Simulation summary

Formula	Symmetry	Case	lab value	Theory	Remark	Result
fluorite-type CoSi2	Fm-3m	-3% biaxial strain in the (001) plane	-	DFT-r2SCAN	-	DOS within ~0.2 eV of E_F 0.324 states/eV per atom; average electron speed at the Fermi level 7.657 10⁵ m/s; strain energy 16.94 meV atom⁻¹; mean biaxial stress (tension positive) -7.114 GPa
Li4Ag2ZnGe	R3m	+1.5% [0001] uniaxial strain, lateral dimensions fixed	-	SevenNet-0 (machine-learned potential)	-	strain energy 0.788 meV atom⁻¹; σ (uniaxial, tension positive) 1.019 GPa
GeSe2 (germanium diselenide)	Fdd2	biaxially strained by +2.25% in the (001) plane	-	DFT-r2SCAN	-	electron effective mass 4.55 m₀
Pb2LaTaO6	C2/m	in the Ba2LaTaO6 lattice	-	DFT-PBEsol	-	calculated E_g 1.82 eV
WCoPtNi	Pmmm	biaxially strained by +1.6% in the (001) plane	-	DFT-PBEsol	-	DOS within ~0.2 eV of E_F 1.368 states/eV per atom; average electron speed at the Fermi level 2.184 10⁵ m/s; strain energy 7.993 meV atom⁻¹; mean biaxial stress (tension positive) 6.128 GPa
Cu2AlGaO4	P-3m1	-	-	DFT-PBE	-	electron effective mass 0.52 m₀
RhCu	Pmma	+2.4% uniaxial strain along [010]	-	DFT-PBE	-	DOS within ~0.2 eV of E_F 1.262 states/eV per atom; average electron speed at the Fermi level 2.596 10⁵ m/s; spin polarisation in the vicinity of the Fermi level -17.05 %; highest spin moment of any atom 0.694 μ_B
rocksalt sodium chloride	Fm-3m	+3% [111] uniaxial strain, lateral dimensions fixed	unstrained NaCl (cubic, Fm-3m): electronic permittivity = 2.25; unstrained NaCl (rocksalt, Fm-3m): refractive index = 1.544 (white light)	DFT-PBEsol	-	lowest Γ-point phonon frequency excluding acoustic modes (imaginary reported as negative) 157.3 cm^-1; relative permittivity ε_r (electronic contribution, averaged over directions) 2.545; static refractive index n(0) averaged over directions 1.595; optical birefringence (extraordinary minus ordinary) 0.003
InAgO	Cmme	-	-	DFT-PBEsol	-	mass per unit volume 7.373 g/cc; average distance from each atom to its closest neighbor 2.151 Å; lattice parameter a 6.789 Å; unit-cell parameter b 8.679 Å; cell parameter along the c axis 3.649 Å; average distance from the Ag site to its 2 nearest neighbors 2.104 Å
NaFeAs (sodium iron arsenide)	P4/nmm	biaxially strained by -3% in the (001) plane	-	PET-OMat-S (machine-learned potential)	-	strain energy 7.160 meV atom⁻¹; mean biaxial stress (tension positive) -1.826 GPa
NiCu7	C2/m	+2.4% biaxial strain in the (001) plane, other dimensions held	-	DFT-r2SCAN	-	DOS within ~0.2 eV of E_F 0.364 states/eV per atom
SnSiS4	C2	-	-	MACE-MPA-0 (machine-learned potential)	without LO-TO splitting	top zone-centre optical mode 467 cm^-1
smithsonite (zinc carbonate)	-	biaxially strained by +3% in the (10-10) plane	unstrained ZnCO3 (R-3c): volume = 9.39 Å³/atom (diffraction)	DFT-PBEsol	-	V/N 9.7 Å³/atom
4H-germanium	-	biaxially strained by -1.5% in the (10-10) plane	unstrained Ge (Fd-3m): volume = 22.63 Å³/atom (298 K, diffraction)	GFN1-xTB (tight binding)	-	V/N 24.0 Å³/atom
ErCuNiSi2	I-4m2	-	-	MACE-MPA-0 (machine-learned potential)	-	elastic stiffness coefficient c44 77.76 GPa
VZrTiN3	P3m1	[11-20], [0001] shear strain component = +3%	-	MACE-MPA-0 (machine-learned potential)	-	strain energy 3.865 meV atom⁻¹; τ_shear 4.101 GPa
Sn2CO2	-	ultrathin sheet, isotropic in-plane strain of +6%	-	DFT-PBEsol	without LO-TO splitting	top zone-centre optical mode 634 cm^-1
GaBNAs	P3m1	in the GaBNP lattice	-	r²SCAN+rVV10	-	DOS within ~0.2 eV of E_F 0.233 states/eV per atom; average electron speed at the Fermi level 9.999 10⁵ m/s
Ru2GeSi	P21	-	RuSi0.5Ge0.5 (alloy, P213): band gap = 0.2 eV (electrical transport)	DFT-PBE	-	calculated direct band gap 0.280 eV
SrCaPbTiO6	I-4	under biaxial strain of -2.25% in the (001) plane, other dimensions fixed	-	DFT-r2SCAN	-	strain energy 14.46 meV atom⁻¹; mean biaxial stress (tension positive) -8.465 GPa
In2BAlN4	I-4	+2% biaxial strain in the (001) plane, other dimensions held	-	PET-MAD-S 1.6 (machine-learned potential)	-	strain energy 12.13 meV atom⁻¹; mean biaxial stress (tension positive) 8.416 GPa
ScPb2TaO6	Amm2	-	-	mBJ	-	harmonic average of the effective mass of holes over crystal directions 0.723 m₀
FeCo3	Pm-3m	-	-	r²SCAN+rVV10	-	net magnetic moment μ 2.03 Bohr magnetons per atom
rocksalt germanium monosulfide	Fm-3m	at p = 2 GPa	GeS (Pnma) at ambient pressure: volume = 20.48 Å³/atom (diffraction)	DFT-PBEsol	-	V/N 18.5 Å³/atom
Na2CaOF2	P4/mmm	biaxially strained by -0.5% in the (001) plane	-	DFT-PBEsol	without LO-TO splitting	top zone-centre optical mode 396 cm^-1
Zr4CdGeC2	P-6m2	in the Zr4ZnGeC2 lattice	-	DFT-PBE	-	average distance from each atom to its closest neighbor 2.457 Å; average distance from the Cd site to its 12 nearest neighbors 3.215 Å
W2Se3Te	-	sheet, +3.2% biaxial strain in its plane	-	Stillinger-Weber (force field)	-	strain energy 27.30 meV atom⁻¹; average in-plane stress (tensile positive) 3.954 N/m
rhombohedral scandium fluoride	R-3c	-	ScF3 (Pm-3m): volume = 16.15 Å³/atom (300 K, diffraction)	PET-MAD-S 1.6+D3(BJ) (machine-learned potential)	-	V/N 15.1 Å³/atom
La3AlO6	Pm	-	-	DFT-r2SCAN	-	average distance from the Al site to its 4 nearest neighbors 1.904 Å
VNbC2	P4/mmm	-	-	DFT-PBE	-	DOS within ~0.2 eV of E_F 0.526 states/eV per atom; average electron speed at the Fermi level 4.974 10⁵ m/s; G_VRH 204.4 GPa; VRH Young's modulus 498.4 GPa; elastic stiffness coefficient c11 558.3 GPa; elastic stiffness coefficient c12 208.1 GPa
Hg2STe	P-4m2	-	-	DFT-PBE	-	formation energy per atom -0.19 eV atom⁻¹
HfRuPtSi2	I-4m2	-	-	rSCAN	doubtful: it includes the strain energy of another functional's geometry	formation energy per atom -0.82 eV atom⁻¹